formula; symmetry; system; method; remark; result; lab value
In4Se3S; C2/m; sheet, 2 layers; r²SCAN+D3(BJ); -; hole effective mass m_h* harmonically averaged over directions 3.666 m_e; -
NbWS4; P-6m2; Sb substituting for S (next to 3 Nb), 6.25% Sb; TPSS; -; mean density of states in a window of roughly ±0.4 eV centred on E_F 0.326 states/eV per atom; -
4H-SiC; P63mc; (10-10) surface, 8.0 Å film, hydrogen-capped; RPBE; -; IP 4.98 eV; -
PdAuSn₈; C222; (010) face, film 11.6 angstroms in thickness; PBEsol; -; E_vac − E_F 4.10 eV; -
HfZrBr8; P2; -; PET-OMAD-S+D3(BJ) (machine-learned potential); -; heat of formation -1.65 eV per atom; -
Al₇BSb₄As₄; Pm; -; PBEsol; -; calculated bandgap 0.00 eV; -
hcp nickel; -; -; RPBE; -; "mean density of states in a window of roughly ±0.4 eV centred on E_F 1.635 states/eV per atom; spin polarization around the Fermi energy -72.26 %; largest local magnetic moment (spin contribution) 0.625 μ_B"; Ni (Fm-3m): ordered moment 0.6 μB (for Ni, reduced to saturation at 0 K)
ordered In₀.₅Ga₀.₅AlO₃; P1; neutral interstitial fluorine atom, 30-atom simulation cell; HSE06@PBE; -; "calculated electronic gap between occupied and empty levels 1.774 eV; total magnetic moment per cell 1 μ_B; largest local magnetic moment (spin contribution) 0.320 μ_B"; -
MgScGaO4; R3m; (11-20) surface, 8.2 Å film; r2SCAN; -; "mean nearest-neighbor separation 1.933 Å; slab thickness between the outermost nuclei 6.901 Å; shortest interatomic contact 1.832 Å"; -
TaMoS₄; Cm; sheet, 2 monolayers; revPBE; -; E_vac − E_F 5.87 eV; -
Cs₂MnH₃F₃; Fmm2; -; r2SCAN; doubtful: it includes the strain energy of another functional's geometry; mixing enthalpy with respect to Fm3̄m Cs₂MnF₆ and Fm3̄m Cs₂MnH₆ -15.27 meV per atom; -
RuNiGeSi; P2₁; (100) face, film 4.7 angstroms in thickness; PBE; -; E_vac − E_F 4.38 eV; -
LiBi₄Sb₄InTe₁₄; P2/m; -; LDA; -; heat of formation -0.24 eV per atom; -
ordered Ta₀.₂₅Nb₀.₇₅; Fm3̄m; -; PET-OMAD-S (machine-learned potential); -; "Hill shear modulus 20.84 GPa; VRH Young's modulus 59.81 GPa; maximum zone-centre vibrational frequency of the computational cell 206.1 cm-1; mixing energy relative to Nb and Ta in the Im3̄m structure 4.155 meV per atom"; -
Cu₃Ni; Pm3̄m; (111) face, film 4.1 angstroms in thickness; SevenNet-l3i5 (machine-learned potential); -; surface formation energy 1.35 J/m^2; -
ordered Cd₀.₅Hg₀.₅S₀.₅Se₀.₅; R3m; (112̄0) face, film 8.6 angstroms in thickness; r2SCAN; -; surface formation energy 0.28 J/m^2; -
Sr2NF; R-3m; (11-20) surface, 7.6 Å film; PBE0@PBE; -; IP 3.47 eV; -
beta-gallium nitride; -; (110) face, film 8.0 angstroms in thickness; PBE0@PBE; -; calculated minimum direct band gap 3.340 eV; bulk GaN (zincblende, F-43m): band gap 3.28 eV (0 K)
ordered BaZr₀.₅Ti₀.₅O₃; P4mm; lanthanum atom occupying a zirconium lattice site, substitution level 1/4; PET-OMat-S (machine-learned potential); -; substitutional energy 3.12 eV; -
GeSi₅; Cmc2₁; neutral silicon vacancy (site 2 of 5), supercell of 36 atoms, under germanium-rich conditions; r2SCAN; -; defect formation enthalpy ΔH_f 3.87 eV; -
ordered Hf₀.₄Zr₀.₆S₂; -; selenium atom occupying a sulfur lattice site (site 2 of 5) in a sheet, substitution level 1/20; r2SCAN; -; "lattice constant a 3.686 Å; lattice constant b 16.03 Å; vertical distance between the top and bottom atoms 3.106 Å; average of the 3 shortest interatomic distances from the doping site 2.687 Å; change in the in-plane area per atom 0.321 %"; -
GdCo3Ni2; Cmmm; -; PBEsol; not the ground state; average distance from Co to its 6 nearest neighbors 2.388 Å; -
Sn₃ZnO₄; Pmm2; -; PBE+D3(BJ); -; "lattice constant a 3.820 Å; lattice constant b 7.768 Å; c 4.686 Å; D_calc 5.798 g/cm³; mean nearest-neighbor separation 2.124 Å; average spacing between neighboring layers 4.686 Å"; -
ordered Zn₀.₅Cd₀.₅O; P4/mmm; (110) face, film 9.0 angstroms in thickness; LDA+U; -; calculated bandgap 0.00 eV; -